Simulation summary

## trigonal HgZnSSe (space group P3m1), +1.6% equibiaxial strain in (0001), other strain components zero
PET-MAD-S 1.6 (machine-learned potential) results
remark: without LO-TO splitting
top zone-centre optical mode: 295 cm⁻¹

## tetragonal ZrNbCN (space group P4/mmm), (001)-plane biaxial strain: +3.6%
PET-OMat-S (machine-learned potential) results
remark: without LO-TO splitting
top zone-centre optical mode: 596 cm⁻¹

## Pb2ZrSiO6 (space group P4mm)
MACE-MPA-0 (machine-learned potential) results
remark: without LO-TO splitting
top zone-centre optical mode: 858 cm⁻¹

## trigonal InGa3Te2Se2 (space group P3m1)
PBE+D3(BJ) results
remark: without LO-TO splitting
top zone-centre optical mode: 282 cm⁻¹

## rhombohedral AuAlN2 (space group R3m)
DFT (PBE) results
remark: without LO-TO splitting
top zone-centre optical mode: 669 cm⁻¹

## wurtzite gallium mononitride (space group P63mc), under uniaxial strain of +1.5% in the [11-20] direction
DFT (PBEsol) results
remark: without LO-TO splitting
top zone-centre optical mode: 674 cm⁻¹
measured: unstrained GaN (P63mc): highest zone-centre phonon = 692 cm⁻¹ (300 K, inelastic x-ray scattering)

## AsPN2I4 (space group Cm)
PET-MAD-S 1.6+D3(BJ) (machine-learned potential) results
remark: without LO-TO splitting
top zone-centre optical mode: 1091 cm⁻¹

## tetragonal Au2ZnSiSe4 (space group I-4)
PET-OMat-S (machine-learned potential) results
remark: without LO-TO splitting
top zone-centre optical mode: 361 cm⁻¹